Calculated properties

Compound & Space group & Method & Remark & Formation energy [eV per atom] & expt. \\
\hline
Hf1 Nb1 O6 Sr2 & P4/mmm, No. 123 & BLYP & - & -3.32 & - \\
O4 Ta1 Y1 & Pmn2$_{1}$, No. 31 & DFT (r2SCAN) & - & -3.35 & O4 Ta1 Y1 (M' monoclinic, P2/c): formation enthalpy -2067 kJ/mol (powder, 298 K, oxide melt solution calorimetry with literature oxide enthalpies) \\
Al2 La1 O6 Y1 & I$\bar{4}$2m, No. 121 & revTPSS & doubtful: it includes the strain energy of another functional's geometry & -3.39 & - \\
N1 Ti1 W1 & Cmmm, No. 65 & DFT-PBE & - & -0.71 & - \\
alpha′-FeCo & - & DFT-PBEsol & - & -0.03 & - \\
Bi2 O6 Ru1 Ti1 & R$\bar{3}$, No. 148 & DFT-PBEsol & - & -1.65 & - \\
α-Ga$_{2}$O$_{3}$ & R$\bar{3}$c, No. 167 & PBE+D4 & doubtful: it includes the strain energy of another functional's geometry & -1.91 & Ga2O3 (C2/m): formation enthalpy -1080 kJ/mol (298 K) \\
As1 Te1 & Fm$\bar{3}$m, No. 225 & DFT (r2SCAN) & - & 0.14 & - \\
InAlN2 & Pna21 & PET-OMat-S (machine-learned potential) & - & -0.70 & - \\
Mo2 Si6 Ti1 & C222, No. 21 & DFT-PBEsol & - & -0.61 & - \\
Ga4 Mn1 & Im$\bar{3}$m, No. 229 & DFT-PBE & - & -0.19 & - \\
Cs3 I4 La3 Si2 & Cc, No. 9 & DFT (r2SCAN) & - & -1.13 & - \\
Ge1 Ir1 Mn1 & Pnma, No. 62 & DFT-PBE & - & -0.22 & - \\
β-Sn$_{3}$N$_{4}$ & - & DFT-PBE & doubtful: it includes the strain energy of another functional's geometry & 0.32 & - \\
Ga5 N6 Y1 & P2/m, No. 10 & PET-OMAD-S (machine-learned potential) & - & -0.40 & - \\
SnPtS4 & P-3m1 & rev-vdW-DF2 & - & -0.45 & - \\